Computed values

1. BaSrSeSO8 (P3m1), +1% biaxial strain in the (10-10) plane: r2SCAN energy relative to the unstrained cell 0.704 meV/atom, mean in-plane stress, positive in tension 0.653 GPa
2. MnNiP4 (P2/m, No. 10): PBEsol+SOC density of states within about 0.2 eV of the Fermi level 0.174 states/eV per atom
3. InSnS3 (P-31m, No. 162), in the InGeS3 lattice: HSE06+D3(BJ) calculated band gap 1.09 eV
4. rutile VO2 (P4_2/mnm, No. 136), +1.5% (110) biaxial strain: PBEsol volume 9.8 Å³/atom; vs experiment: unstrained VO2 (P42/mnm): volume = 9.77 Å³/atom (diffraction)
5. CuIn2 (Fm-3m, No. 225): PBEsol phonon-limited resistivity at 300 K 4.7 μΩ cm
6. AgAlS2 (P-4m2, No. 115), pressure: 0.5 GPa: r2SCAN lowest optical phonon at the zone centre (negative if imaginary) 63.81 cm⁻¹, mean electronic relative permittivity 5.275, long-wavelength refractive index (mean over directions) 2.297, birefringence (extraordinary less ordinary index) 0.136; vs experiment: AgAlS2 (chalcopyrite, I-42d) at ambient pressure: refractive index = 2.3
7. RbMgAuSe2 (Cmme, No. 67): r2SCAN density 5.402 g/cm³, mean distance to the nearest neighbour 2.694 Å, lattice constant a 6.531 Å, lattice constant b 14.35 Å, lattice constant c 6.097 Å, mean distance from the Se site to its 3 nearest neighbours 2.555 Å
8. PtCu3 (P6_3/mmc, No. 194): PET-OMAD-S (machine-learned potential) volume 12.3 Å³/atom